Cu2InGaTe4 (#82) by r2SCAN+rVV10 and r2SCAN => largest shear thickness coupling k2 0.0 %, largest clamped film e31f 0.03 C/m², largest harvesting figure 0.01 GPa
NaNiAsO4 (#148) by r2SCAN+U and HSE06 => electronic permittivity 2.81, ionic permittivity 6.74, refractive index 1.68, birefringence 0.093, reflectance below the gap 0.064, electronic polarisability 8.42 Å³ per formula unit
GeO2 (#119) by r2SCAN => strongest Raman line 436 cm-1, strongest Raman line percent of area 62, strongest Raman line efficiency 170 ×10⁻⁹ per cm per sr, total Raman efficiency 280 ×10⁻⁹ per cm per sr, mean electronic permittivity 2.50 [experiment: GeO2 (P42/mnm): electronic permittivity 4.1 (in the basal plane)]
1T-RhTe2 (P-3m1) by PBEsol + spin-orbit coupling => plasma energy (a) 5.6 eV, plasma energy (c) 4.2 eV
Mg2SnSiN4 (#121) by r2SCAN => mean linear thermal expansion (1300 K) 6.7 ppm/K
K2PtC2 (#164), absolute temperature 300 K by r2SCAN => median free path (heat carriers) 28 nm, median speed (heat carriers) 5.7 km/s, median lifetime (heat carriers) 9.3 ps
CuIn5Se4S4 (#111) by r2SCAN + spin-orbit coupling (remark: The undoped crystal's own electrons and holes change the coefficient by 10 μV/K or more up to 10¹⁹ per cm³ at 600 K and up to 10²⁰ at 900 K, and the second set's often at heavier doping and lower temperature too. Those values, of which some even have their sign reversed, hang on the gap, and on giving electrons and holes the same relaxation time. r2SCAN usually makes a gap too narrow. HSE06 gives these bands a gap of 1.34 eV; The holes are so heavy that they may hop rather than move in bands, which the calculation assumes) => undoped Seebeck coefficient with scattering by density of states (600 K) -411 μV/K, undoped Seebeck coefficient with scattering by density of states (900 K) -248 μV/K
HgZnS2 (#122), conduction electrons by HSE06 + spin-orbit coupling => highest power factor over relaxation time (300 K) 1.5 ×10¹⁰ W/(m K² s), highest power factor over relaxation time (600 K) 4.1 ×10¹⁰ W/(m K² s), highest power factor over relaxation time (900 K) 7.4 ×10¹⁰ W/(m K² s)